DFT results

With PET-OMAD-S (machine-learned potential), we obtain for a sheet of AgP2BiS6 (remark: without LO-TO splitting) a maximum zone-center phonon frequency (no LO-TO splitting) of 557 1/cm. With PET-OMat-S (machine-learned potential), we obtain for ZrSiC2 (R3m) (remark: without LO-TO splitting) a maximum zone-center phonon frequency (no LO-TO splitting) of 749 1/cm. With r2SCAN, we obtain for calcite-type GaBO3 (R-3c) (remark: without LO-TO splitting) a maximum zone-center phonon frequency (no LO-TO splitting) of 1251 1/cm. With PET-OMat-S (machine-learned potential), we obtain for beta-gallium nitride (at 1.5 GPa) (remark: without LO-TO splitting) a maximum zone-center phonon frequency (no LO-TO splitting) of 520 1/cm. Experimentally, GaN (F-43m) at ambient pressure has a highest zone-centre phonon of 552 cm⁻¹. With PBEsol, we obtain for Sc2InN3 (Immm) (shear strain of +6.75% between the [100] and [010] directions) (remark: without LO-TO splitting) a maximum zone-center phonon frequency (no LO-TO splitting) of 546 1/cm. Calculations on SrTi2B2O7 (R32) with MACE-MPA-0+D3(BJ) (machine-learned potential) (remark: without LO-TO splitting) yield a maximum zone-center phonon frequency (no LO-TO splitting) of 1139 1/cm. With GFN1-xTB (tight binding), we obtain for NbWMo2S8 (Pmm2) (remark: without LO-TO splitting) a maximum zone-center phonon frequency (no LO-TO splitting) of 407 1/cm. Calculations on CaCd2P2 (P-3m1) with PBEsol (remark: without LO-TO splitting) yield a maximum zone-center phonon frequency (no LO-TO splitting) of 254 1/cm.